Simulation summary

Crystal & Symmetry & System & Theory & Calculated energy band gap [eV] & experiment \\
\hline
PbMgCd2TeSSe2 & P1 & - & hybrid DFT (HSE06) & 2.14 & - \\
Ga$_2$BP$_3$ & P3m1 & -1.2% uniaxial strain along [0001] & DFT (LDA) & 0.83 & - \\
MoP2 & Cmc21 & - & HSE12s & 0.00 & band gap = 0 eV (orthorhombic Cmc21, metallic, no gap) \\
CsSbS2 & R3m & - & DFT (r2SCAN) & 0.91 & - \\
NiV$_3$Hf$_2$ & R-3m & on the lattice of Ta2V3Ni & hybrid DFT (HSE06) & 0.00 & - \\
KInSe & Cmcm & - & hybrid DFT (HSE06) & 0.45 & - \\
FeOsP$_4$ & P2/m & - & DFT-PBEsol & 0.35 & - \\
Na2CaSnSTe3 & Cm & +3% biaxial strain in the (100) plane, other dimensions held & hybrid DFT (HSE06) & 1.72 & - \\
AlNb$_2$C MAX phase & - & - & hybrid DFT (HSE06) & 0.00 & band gap = 0 eV (a metal, no gap) \\
chalcopyrite BeSiN$_2$ & I-42d & - & DFT (r2SCAN) & 4.20 & - \\
ZnRb$_2$O$_2$ & Ibam & - & GW (G0W0@r2SCAN) & 3.92 & - \\
Cu$_2$NaKBr$_4$ & I222 & - & vdW-DF3-opt2 & 1.89 & - \\
IrNaCs$_2$Cl$_6$ & Fm-3m & +1.6% uniaxial strain along [110], other dimensions held & DFT (LDA) & 1.26 & - \\
Ni$_5$Zr & Cmmm & +0.8% uniaxial strain along [010] & DFT-PBEsol & 0.00 & unstrained Ni5Zr (AuBe5 type, F-43m): band gap = 0 eV (a metal, no gap) \\
Be$_2$Sn$_2$SSe$_3$ & P3m1 & - & B3LYP & 0.88 & - \\
TiPbO$_3$ & R3m & on the lattice of PbHfO3 & hybrid DFT (HSE06) & 4.11 & - \\